Computed values

| Formula | Space group | experiment | Theory | Result |
|---|---|---|---|---|
| InV3O8 | P1 | - | r2SCAN+U | field gradient Vzz (In) -4.88 ×10²¹ V/m²; field gradient's asymmetry (In) 0.39; quadrupole coupling size (In) 91.0 MHz; highest NQR line (In) 15.0 MHz |
| Ir<sub>2</sub>RhTe<sub>6</sub> | C2/m | - | r2SCAN meta-GGA | interband ε2 (3 eV) 20; interband ε2 (5 eV) 7.5 |
| Ga<sub>2</sub>Pd<sub>6</sub>P | P-62m | - | r2SCAN meta-GGA | electrons per atom (filled shells, Pd 4d) 9.2; band centre from the Fermi level (filled shells, Pd 4d) -3.08 eV; electrons per atom (filled shells, Ga 4s) 1.2; band centre from the Fermi level (filled shells, Ga 4s) -6.98 eV; electrons per atom (filled shells, Ga 4p) 2.1; band centre from the Fermi level (filled shells, Ga 4p) -3.52 eV |
| Ni<sub>5</sub>SrSi<sub>2</sub> | Immm | - | r2SCAN meta-GGA | interband ε2 (3 eV) 8.9; interband ε2 (5 eV) 5.0 |
| ZrTaVO6 | P42nm | - | HSE06 hybrid DFT | sizes of the largest moments within atomic spheres (V) 1.56 μB |
| GaLa<sub>2</sub>CaO | P4/mmm | - | r2SCAN meta-GGA | permittivity at 633 nm (ε1) -3.0; permittivity at 633 nm (ε2) 18 |
| Sc<sub>3</sub>AmB<sub>4</sub>O<sub>12</sub> | C2 | - | HSE06 hybrid DFT | calculated least direct gap 3.59 eV |
| YInO3 | R-3c | YInO3 (P63cm): band gap = 3.8 eV (powder, diffuse reflectance edge) | HSE06 hybrid DFT | calculated band gap 4.30 eV |
| ScZn2Ga | P4/mmm | - | r2SCAN meta-GGA | states at the Fermi level 0.52 per eV per atom |
| La<sub>2</sub>SrSbN | P4/mmm | - | r2SCAN+rVV10 | states at the Fermi level per eV per atom of its element (Sr 4d) 0.52; states at the Fermi level per eV per atom of its element (La 5d) 1.00; states at the Fermi level per eV per atom of its element (La 4f) 0.13; states at the Fermi level per eV per atom of its element (Sb 5s) 0.012; states at the Fermi level per eV per atom of its element (Sb 5p) 0.10; states at the Fermi level per eV per atom of its element (N 2p) 0.050 |
| C<sub>21</sub>H<sub>16</sub>ClNO | P-1 | - | r2SCAN+rVV10 | mean Bader basin volume (C) 10.7 Å³; mean Bader basin volume (H) 6.3 Å³; mean Bader basin volume (O) 16.2 Å³; mean Bader basin volume (N) 13.0 Å³; mean Bader basin volume (Cl) 29.8 Å³ |
| BaSrPd | P3m1 | - | r2SCAN+rVV10 | permittivity at 633 nm (ε1) -1.8; permittivity at 633 nm (ε2) 8.7 |
| CoV | Pm-3m | - | r2SCAN meta-GGA | interband ε2 (0.5 eV) 56; interband ε2 (0.75 eV) 29; interband ε2 (1 eV) 22; interband ε2 (1.25 eV) 15; interband ε2 (1.5 eV) 17; interband ε2 (2 eV) 32 |
| Ga<sub>3</sub>CaBa<sub>3</sub> | P6<sub>3</sub>/mmc | - | r2SCAN meta-GGA | mean Bader charge (Ba) 0.98 e; mean Bader charge (Ca) 1.11 e; mean Bader charge (Ga) -1.35 e |
| cubic perovskite cesium strontium chloride | - | - | r2SCAN+rVV10 shifted to the HSE06 gap | refractive index at long wavelengths 1.61; electronic permittivity 2.59; refractive index at 589 nm 1.63; Abbe number 47; onset of direct absorption at 1 per μm 6.62 eV; calculated onset above band gap 0.21 eV |
| V2CoGa | P4/mmm | - | r2SCAN meta-GGA | states at the Fermi level 0.81 per eV per atom |
| CeNaTe<sub>2</sub> | R-3m | - | r2SCAN+rVV10 | formation energy -1.57 eV per atom |
| Co<sub>2</sub>FeTa<sub>2</sub>Ti<sub>5</sub> | P4/mbm | - | r2SCAN meta-GGA | states at the Fermi level per eV per atom of its element (Ti 3d) 0.76; states at the Fermi level per eV per atom of its element (Ta 5d) 1.26; states at the Fermi level per eV per atom of its element (Fe 3d) 0.57; states at the Fermi level per eV per atom of its element (Co 3d) 0.44 |
| CoIr3 | Pmmn | - | r2SCAN meta-GGA | site moments (Co) 2.09 μB |
| Li3Y3PuSe8 | R-3m | - | r2SCAN+rVV10 | formation energy -1.86 eV per atom |
| TaZrS<sub>4</sub> | P2/m | - | r2SCAN+rVV10 | nearest neighbours (Ta–S) 2.47 Å; nearest neighbours (Zr–S) 2.55 Å |
| PdTe (palladium monotelluride) | Fm-3m | - | r2SCAN meta-GGA | wavelength (dip in reflectance) 440 nm; reflectance (dip in reflectance) 35 % |
| TeSO<sub>4</sub> | Ima2 | - | r2SCAN meta-GGA | electron density of states mass 2.7 m_e; effective density of conduction states at 300 K 1.1e+20 per cm³; distance to the next conduction band 0.11 eV; hole mass 4.0 m_e; hole density of states mass 7.3 m_e; effective density of valence states at 300 K 5e+20 per cm³ |
| Sr<sub>5</sub>N<sub>2</sub>Se<sub>2</sub> | C2/m | - | r2SCAN+rVV10 | electron mass (at 10° from c) 0.23 m_e; electron mass (along b) 0.34 m_e; electron mass (at 10° from the normal to the bc plane) 0.39 m_e |
| C13H11N3O | P-1 | - | r2SCAN+rVV10 | bulk modulus 14 GPa |
| TcTlLiF<sub>6</sub> | P-31c | - | r2SCAN meta-GGA | mean Bader basin volume (Li) 3.0 Å³; mean Bader basin volume (Tl) 31.9 Å³; mean Bader basin volume (Tc) 10.5 Å³; mean Bader basin volume (F) 15.7 Å³ |
| stannite-type SnHgCu<sub>2</sub>Te<sub>4</sub> | - | - | HSE06 + spin-orbit coupling | electron density of states mass 0.27 m_e; effective density of conduction states at 300 K 3.5e+18 per cm³; hole mass 0.38 m_e; hole density of states mass 0.28 m_e; effective density of valence states at 300 K 3.6e+18 per cm³ |
| PtCuY<sub>2</sub>Ba<sub>2</sub>O<sub>8</sub> | Pnma | - | r2SCAN shifted to the HSE06 gap | refractive index at long wavelengths 2.16; electronic permittivity 4.65; refractive index at 589 nm 2.25; birefringence at long wavelengths 0.046; birefringence at 589 nm 0.065; Abbe number 12 |
| Mo<sub>2</sub>SiP | Imm2 | - | r2SCAN meta-GGA | formation energy -0.47 eV per atom |
| CoAgRbBr<sub>5</sub> | C2/c | - | r2SCAN+U+rVV10 | electrons per atom (filled shells, Rb 4p) 6.0; band centre from the valence band top (filled shells, Rb 4p) -9.46 eV; electrons per atom (filled shells, Ag 4d) 9.6; band centre from the valence band top (filled shells, Ag 4d) -3.46 eV; electrons per atom (filled shells, Co 3d) 7.3; band centre from the valence band top (filled shells, Co 3d) -3.49 eV |
| V<sub>3</sub>Sn<sub>2</sub>Cr<sub>3</sub>Li<sub>4</sub>O<sub>16</sub> | P1 | - | r2SCAN+U | distance to the next valence band of its spin 0.04 eV |
| Sc3Ru2 | I4/mmm | - | r2SCAN meta-GGA | interband ε2 (0.5 eV) 33; interband ε2 (0.75 eV) 22; interband ε2 (1 eV) 26; interband ε2 (1.25 eV) 27; interband ε2 (1.5 eV) 22; interband ε2 (2 eV) 16 |